rubidium strontium bismuth oxide RbSrBiO<sub>3</sub> (P-3m1) by DD-r²SCANH with spin-orbit coupling → computed band gap 5.34 eV
WZ gallium monoarsenide by HSE06 → computed band gap 1.29 eV [measured: GaAs (phase not stated): band gap = 1.42 eV (298 K, direct, intrinsic)]
cubic BaZrO3 (Pm-3m) by DD-RSH-CAM with spin-orbit coupling → computed band gap 5.87 eV [measured: band gap = 5.3 eV (cubic perovskite)]
potassium cadmium aluminum oxide KCd<sub>2</sub>AlO<sub>4</sub> (I-42m) by r2SCAN → computed band gap 1.75 eV
yttrium titanium molybdenum oxide Y<sub>2</sub>Ti<sub>3</sub>MoO<sub>12</sub> (P2<sub>1</sub>) by HSE06 → computed band gap 3.73 eV
Zn(IO3)Cl (R3) by r²SCAN+rVV10 → computed band gap 4.56 eV
potassium scandium bismuth telluride KSc<sub>3</sub>Bi<sub>2</sub>Te<sub>2</sub> (R-3m) by PBEsol → computed band gap 0.00 eV
calcium magnesium nitride (P-3m1) by DD-RSH-CAM → computed band gap 3.68 eV [measured: band gap = 3.2 eV (trigonal P-3m1, powder, 300 K, diffuse reflectance)]
gallium aluminum antimonide GaAlSb<sub>2</sub> (I-42d) by HSE06 → computed band gap 1.40 eV
strontium osmium hydride Sr<sub>2</sub>OsH<sub>6</sub> (Fm-3m) by r²SCAN+rVV10 → computed band gap 2.76 eV
VO2F (Cc) by r²SCAN+rVV10 → computed band gap 1.87 eV
thorium hafnium oxide ThHfO<sub>4</sub> (C2/c) by HSE06 → computed band gap 6.45 eV